Calculated properties

Formula & Space group & Case & Functional & Remark & Result & expt. \\
\hline
CdZnS2 & R3m & - & LDA & - & volume 21.4 Å³ per atom & - \\
cubic Pb2TiSnO6 & Fm-3m, No. 225 & uniaxially strained by +2% along [110], zero transverse strain & PBE & - & strain-induced change in total energy 2.556 meV/atom; uniaxial stress (+ tensile, − compressive) 3.500 GPa & - \\
trigonal Sn3Pb2Si & P3m1, No. 156 & - & LDA & - & formation energy from the elements 0.18 eV per atom & - \\
cubic Laves phase ScAl2 & - & +1.5% (001) biaxial strain & PBEsol & - & min. optical phonon freq. at Γ (imag. as negative) 150.6 1/cm & - \\
Na2CoNiO4 & P-3m1 & -1.6% biaxial strain in the (0001) plane & PBEsol & - & DOS near EF (about ±0.2 eV) 0.402 states/eV per atom; spin polarisation in the vicinity of the Fermi level 79.36 %; max. atomic spin moment ms 0.732 μB; strain-induced change in total energy 5.507 meV/atom; direction-averaged in-plane stress σip (positive for tension) -5.550 GPa & - \\
ScSbSe2Te & P2/m & - & HSE06 & - & theoretical direct band gap 1.486 eV & - \\
monoclinic TiVO4 & Pc, No. 7 & uniaxial strain ∥ [010]: -1.5% & PBEsol & - & length of lattice vector a 5.452 angstrom; b lattice parameter 4.492 angstrom; cell parameter along the c axis 5.435 angstrom; density ρ 4.500 g cm⁻³; average nearest-neighbour interatomic distance 1.851 angstrom; shortest Ti–neighbor distance in the first coordination shell 1.852 angstrom & - \\
hexagonal HgSnSeTe & P-6m2, No. 187 & - & HSEsol & - & theoretical bandgap 0.00 eV & - \\
cubic Zn4Se3S & Pm-3m, No. 221 & - & LDA & - & theoretical bandgap 0.00 eV & - \\
L12 Ni3Pd & Pm-3m & - & PBEsol & - & formation energy from the elements 0.03 eV per atom & - \\
orthorhombic bismuth telluride (Bi2Te3) & Pnma, No. 62 & - & r²SCAN+rVV10 & - & volume 35.2 Å³ per atom & Bi2Te3 (R-3m): volume = 33.87 Å³/atom (diffraction) \\
orthorhombic TlInAsI & Fmmm, No. 69 & - & LDA & without LO-TO splitting & ω_max(Γ) 211 1/cm & - \\
orthorhombic InGa2Al2P5 & Imm2, No. 44 & - & SevenNet-l3i5 (machine-learned potential) & - & formation energy from the elements -0.47 eV per atom & - \\
tetragonal Hg5Se2Te3 & I-4m2, No. 119 & - & LAK & - & volume 35.3 Å³ per atom & - \\
trigonal chromium(III) chloride (CrCl3) & P3212, No. 153 & - & rVV10 & - & max. atomic spin moment ms 2.636 μB & ordered moment = 2.82 μB (for Cr, 4.2 K) \\
tetragonal FeCo3PtNi3 & P-4m2, No. 115 & - & MACE-MPA-0 (machine-learned potential) & - & formation energy from the elements -0.05 eV per atom & - \\
tetragonal ZrHfO4 & P-4m2, No. 115 & (001) in-plane biaxial strain of +2%, no out-of-plane cell relaxation & HSE06@PBE & - & theoretical direct band gap 6.066 eV & - \\
BiInSe2Te & R3m & - & PBEsol+D3 & - & volume 27.0 Å³ per atom & - \\
Ca2RuO4 & Cmce & +1.5% uniaxial strain along [010] & PBEsol & - & theoretical bandgap 0.00 eV & - \\
monoclinic Ag3SnP7 & P21/m, No. 11 & (001) in-plane biaxial strain of +3%, no out-of-plane cell relaxation & r²SCAN & doubtful & strain-induced change in total energy 17.83 meV/atom & - \\
1T-HfSe2 & P-3m1 & +1.6% biaxial strain in the (0001) plane & GW (G0W0 from PBE) & - & theoretical direct band gap 2.144 eV & unstrained HfSe2 (1T, P-3m1): smallest direct gap = 2.02 eV (reflectivity) \\
SnWO5 & Amm2 & - & vdW-DF & doubtful: the gap is so narrow that the bands may be inverted & directionally averaged hole effective mass (harmonic mean) 2.041 m0 & - \\
trigonal MgZn3S2Te2 & P3m1, No. 156 & - & PBE+D3(BJ) & - & C13 35.14 GPa; C33 90.77 GPa; C44 16.71 GPa; Poisson's ratio (Voigt–Reuss–Hill average) 0.339; longitudinal sound speed in the polycrystalline material 4.237 km/s; isotropic aggregate VS 2.090 km/s & - \\
Ge2CTe6 & C222 & - & PBEsol & - & volume 38.2 Å³ per atom & - \\